We ran MACE-MPA-0 (machine-learned potential) on Ru₄V₃Sc (P4/mmm, no. 123) (remark: without LO-TO splitting) and found that its top zone-centre optical mode is 334 cm-1.

We ran PET-OMAD-S+D3(BJ) (machine-learned potential) on ordered InAs₀.₈Sb₀.₂ (I4̄m2, no. 119) (+1.6% [001] uniaxial strain) (remark: without LO-TO splitting) and found that its top zone-centre optical mode is 225 cm-1.

When Li₄OBr₂ (I4/mmm, no. 139) (+2.25% [110] uniaxial strain, lateral dimensions fixed) is calculated with hybrid DFT (HSE06) (remark: without LO-TO splitting), the top zone-centre optical mode is 540 cm-1.

We ran rev-vdW-DF2 on BTeF (P3m1, no. 156) (remark: without LO-TO splitting) and found that its top zone-centre optical mode is 1131 cm-1.

We ran hybrid DFT (HSE06) on Ta₄C (I4₁/amd, no. 141) (remark: without LO-TO splitting) and found that its top zone-centre optical mode is 634 cm-1.

When Ag₂RbH₂F (I4/mmm, no. 139) is calculated with SevenNet-l3i5 (machine-learned potential) (remark: without LO-TO splitting), the top zone-centre optical mode is 1502 cm-1.

We ran MACE-MPA-0 (machine-learned potential) on MgSr₂BaO (P4/mmm, no. 123) (remark: without LO-TO splitting) and found that its top zone-centre optical mode is 167 cm-1.

Experimentally, unstrained CdP2 (P43212) has a highest zone-centre phonon of 465.7 cm⁻¹ (single crystal, infrared reflectance). We ran DFT (PBEsol) on cadmium diphosphide (Pna2₁, no. 33) (under biaxial strain of +2.4% in the (001) plane) (remark: without LO-TO splitting) and found that its top zone-centre optical mode is 450 cm-1.